DFT results

When the (110) facet of B2 HfRu (11.5 Å film) is calculated with DFT-PBE, the surface energy per unit area is 2.3 J/m^2. When WSTe in #160 is calculated with optB88-vdW, the theoretical minimum direct band gap is 1.418 eV. When Pb5S3Se2 in R-3m is calculated with DFT-r2SCAN (remark: doubtful: it includes the strain energy of another functional's geometry), the formation energy from the elements is -0.7 eV atom⁻¹. We ran HSE06@PBE on the (0001) facet of phenacite-type Ge3N4 (6.2 Å film) and found that its theoretical electronic band gap is 2.3 eV. When a sheet of 1T-HfSe2 in P-3m1 (1 layer) is calculated with LAK, the E_vac − E_CBM is 4.8 eV. We ran DFT-PBEsol on Ge9Si11P in Cm (middle pair) (remark: doubtful) and found that its energy of the pair relative to the two isolated defects is 0.025 eV. We ran DFT-PBE on the (100) facet of BaCuSbF in #129 (9.0 Å film) and found that its surface energy per unit area is 0.5 J/m^2. When the neutral silicon self-interstitial in α-Si3N4 in #159 (28-atom cell) is calculated with DFT-PBE, the theoretical largest eigenvalue gap in the neighborhood of the Fermi level is 1.890 eV and the theoretical E_LUMO − E_HOMO is 0.831 eV. Experimentally, undoped Si3N4 (P31c) has an optical gap of 5.6 eV (powder, diffuse reflectance edge). We ran DFT-PBEsol on a substitutional germanium impurity at the gallium site in Pd5GaAs in #123 (1 in 4) and found that its lattice parameter a is 3.933 Å, its lattice constant c is 6.850 Å, its average distance from the impurity site to the 12 nearest atoms is 2.755 Å and its volume change per atom is 0.180 %. We ran DFT-PBEsol on a neutral hafnium-on-titanium antisite defect (site 1 of 2) in HfWTi2O8 in #35 (24-atom cell) and found that its density of states N(E) averaged over approximately EF ± 0.4 eV is 0.404 states/eV per atom, its spin polarisation near the Fermi level is 28.78 %, its net spin magnetisation per cell is 1.84 μ_B and its maximum local spin moment is 0.312 μ_B. We ran revPBE on the (010) facet of Pb5Se2Te3 in #12 (9.5 Å film) (remark: doubtful: it includes the strain energy of another functional's geometry) and found that its surface energy per unit area is 0.2 J/m^2. When a substitutional germanium impurity at the aluminum site in In3AlNP3 in #38 (25% Ge) is calculated with PBE+D3(BJ), the theoretical E_LUMO − E_HOMO is 0.000 eV.